{"compound": "bismuth oxysulfide (Bi₂O₂S)", "space_group": "Pnnm, #58", "method": "hybrid DFT (HSE06)", "calculated band gap [eV]": 1.6}
{"compound": "Cu₂CeSi₂(100) slab", "space_group": "I4/mmm, #139", "system": "4.0 Å thick film", "method": "HISS", "calculated band gap [eV]": 0.0, "experimental value": "bulk Cu2CeSi2 (I4/mmm): band gap = 0 eV (a metal, no gap)"}
{"compound": "FeC₆Sn₂N₆", "space_group": "P3̄, #147", "system": "2D sheet, thickness of 2 layers", "method": "HSE12s+SOC", "calculated band gap [eV]": 5.1}
{"compound": "GaRhSr₂(112̄0) slab", "space_group": "R3m, #160", "system": "10.7 Å thick film", "method": "hybrid DFT (HSE06)", "calculated band gap [eV]": 0.0}
{"compound": "Ni₂Fe(001) slab", "space_group": "I4₁/amd, #141", "system": "10.5 Å thick film", "method": "PBEsol+DMFT", "calculated band gap [eV]": 0.0}
{"compound": "PbZrMg₂", "space_group": "P4/mmm, #123", "method": "DFT (PBEsol)", "calculated band gap [eV]": 0.0}
{"compound": "zinc peroxide (ZnO₂)", "space_group": "Pa3̄, #205", "system": "(001) slab, 9.8 Å thick film", "method": "hybrid DFT (HSE06)", "calculated band gap [eV]": 3.9, "experimental value": "ZnO2 (Pa-3): band gap = 4.6 eV (nanostructure, optical absorption)"}
{"compound": "SrRuGa", "space_group": "P4/nmm", "system": "(101) surface, 3.8 Å film", "method": "DFT (r2SCAN)", "calculated band gap [eV]": 0.0}
{"compound": "ZrTa8Nb2", "space_group": "C2/m", "system": "(001) surface, 21.4 Å film", "method": "hybrid DFT (HSE06)", "calculated band gap [eV]": 0.0}
{"compound": "dibarium trisilicate (Ba₂Si₃O₈)", "space_group": "P2₁/c, #14", "method": "DFT (PBEsol)", "calculated band gap [eV]": 4.6}
{"compound": "cotunnite hafnium oxide", "space_group": "Pnma, #62", "method": "DFT (r2SCAN)", "calculated band gap [eV]": 3.9, "experimental value": "HfO2 (phase not stated): band gap = 5.68 eV (approximate value)"}
{"compound": "NbZrCo₄Ge₄", "space_group": "Cmmm, #65", "method": "SCAN", "calculated band gap [eV]": 0.0}
{"compound": "LiNbO3-type zinc metagermanate", "space_group": "R3c, #161", "method": "mBJ", "calculated band gap [eV]": 3.4}
{"compound": "Y5ZrSb6", "space_group": "C2/m", "system": "(010) surface, 12.8 Å film", "method": "hybrid DFT (HSE06)", "calculated band gap [eV]": 0.0}
{"compound": "Ce₂N₂Se(112̄0) slab", "space_group": "P3̄m1, #164", "system": "7.8 Å thick film", "method": "HSE12", "calculated band gap [eV]": 2.5}
{"compound": "GaNiFeMn(110) slab", "space_group": "F4̄3m, #216", "system": "6.0 Å thick film", "method": "hybrid DFT (HSE06)", "calculated band gap [eV]": 0.0}